First-principles data

Compound & Symmetry & Case & Method & Remark & Highest optical phonon frequency at Γ [cm⁻¹] & experiment \\
\hline
CS$_2$ & P4$_2$/mnm & +1.5% (001) biaxial strain & r2SCAN+D3(BJ) & without LO-TO splitting & 1545 & unstrained CS2 (Cmce): highest zone-centre phonon = 1530 cm⁻¹ (ATR infrared) \\
CaZn$_5$As$_4$ & P$\bar{3}$m1 & - & PET-MAD-S 1.6 (machine-learned potential) & without LO-TO splitting & 217 & - \\
C6HBr2N3O6 & C2 & at 4.5 GPa & rVV10 & without LO-TO splitting & 3204 & - \\
ReCo$_2$Si & Fm$\bar{3}$m & - & DFT-PBEsol & without LO-TO splitting & 266 & - \\
TlIBr$_6$ & R$\bar{3}$m & - & SevenNet-l3i5 (machine-learned potential) & without LO-TO splitting & 147 & - \\
Sr$_2$GaP$_2$O$_8$F$_2$ & P2$_1$/c & +0.75% (001) biaxial strain & DFT (r2SCAN) & without LO-TO splitting & 1063 & - \\
BaCuSO & Pmmm & - & hybrid DFT (HSE06) & without LO-TO splitting & 434 & - \\
CaPdSnGe & R3m & - & PET-MAD-S 1.6 (machine-learned potential) & without LO-TO splitting & 183 & - \\
Ti$_6$Ge$_2$Ta & P$\bar{6}$2m & - & DFT-PBEsol & without LO-TO splitting & 288 & - \\
Na$_4$CsH$_5$ & R$\bar{3}$m & - & PET-MAD-S 1.6 (machine-learned potential) & without LO-TO splitting & 889 & - \\
Cs3NaS4 & Immm & - & DFT-PBEsol & without LO-TO splitting & 477 & - \\
Nb$_3$PtO$_8$ & Cm & - & SevenNet-0 (machine-learned potential) & without LO-TO splitting & 893 & - \\
Y$_2$P & P4/nmm & - & PET-MAD-S 1.6 (machine-learned potential) & without LO-TO splitting & 248 & - \\
ZrSi6C3Ge4 & Imm2 & - & PET-OMAD-S (machine-learned potential) & without LO-TO splitting & 732 & - \\
Au$_2$AlFeO$_4$ & R$\bar{3}$m & - & PET-OMat-S (machine-learned potential) & without LO-TO splitting & 696 & - \\
Be$_3$Zn$_3$Se$_5$Te & P3m1 & - & SevenNet-0 (machine-learned potential) & without LO-TO splitting & 510 & - \\
PuRu & Pm$\bar{3}$m & uniaxially strained by +2.4% along [110] & DFT-PBEsol & doubtful; without LO-TO splitting & 125 & - \\
Co4CuRhAl2 & Cmmm & - & PET-OMat-S (machine-learned potential) & without LO-TO splitting & 343 & - \\
C$_2$H$_3$P & Cmc2$_1$ & pressure: 4.5 GPa & rVV10 & without LO-TO splitting & 2955 & - \\
Li$_2$RhGa & F$\bar{4}$3m & -1.2% (001) biaxial strain & DFT-PBEsol & without LO-TO splitting & 448 & - \\
V$_{12}$W$_2$SiGe & Fm$\bar{3}$ & - & PET-OMat-S (machine-learned potential) & without LO-TO splitting & 334 & - \\
FeNiAl$_2$ & P4/mmm & - & SevenNet-0 (machine-learned potential) & without LO-TO splitting & 344 & - \\
SrAlGeH & P3m1 & -1% (10$\bar{1}$0) biaxial strain & DFT-PBEsol & without LO-TO splitting & 1210 & unstrained SrAlGeH (P3m1): highest zone-centre phonon = 1220 cm⁻¹ (powder, FT-IR absorption in a KBr pellet) \\
VNi & P4/mmm & - & PET-OMat-S (machine-learned potential) & without LO-TO splitting & 276 & - \\